Benchmark for hcp Mg

Longitudinal speed of sound
- calculated, PET-OMat-S (machine-learned potential): 5.691 km/s
- calculated, PET-MAD-S 1.6 (machine-learned potential): 6.062 km/s
- calculated, DFT-LDA: 6.026 km/s
- calculated, BLYP: 5.641 km/s
- calculated, vdW-DF2: 5.856 km/s
- calculated, PET-OMAD-S (machine-learned potential): 5.853 km/s
- calculated, revPBE: 6.039 km/s
- calculated, DFT (PBEsol): 6.017 km/s
- calculated, EAM (force field): 5.666 km/s
- calculated, r2SCAN meta-GGA: 6.245 km/s
- calculated, MACE-MPA-0 (machine-learned potential): 5.979 km/s
- calculated, MEAM (force field): 5.976 km/s
- calculated, DFT (PBE): 5.917 km/s
- measured: 5.78 km/s (polycrystal, 293 K)
- measured: 5.8 km/s (isotropic material)
- measured: 5790 m/s, or 5.79 km/s (ultrasonic)
- measured: 5770 m/s, or 5.77 km/s (mean value)

Mean speed of sound
- calculated, r2SCAN meta-GGA: 3.93 km/s
- measured: 3.409 km/s (Debye average of CRC Handbook measured speeds)

Lattice constant c
- calculated, r2SCAN-L: 5.138 Å
- calculated, PBE+D3: 5.094 Å
- calculated, vdW-DF2: 5.24 Å
- calculated, BEEF-vdW: 5.232 Å
- calculated, r2SCAN meta-GGA: 5.141 Å
- calculated, PBE0: 5.13 Å
- calculated, MS2: 5.228 Å
- calculated, DFT (PBE): 5.164 Å
- calculated, rev-vdW-DF2: 5.216 Å
- calculated, AM05: 5.196 Å
- calculated, DFT-LDA: 5.087 Å
- calculated, LAK: 5.182 Å
- calculated, DFT (PBEsol): 5.144 Å
- calculated, HSE06 hybrid DFT: 5.113 Å
- measured: 5.213 Å (hcp, 293 K)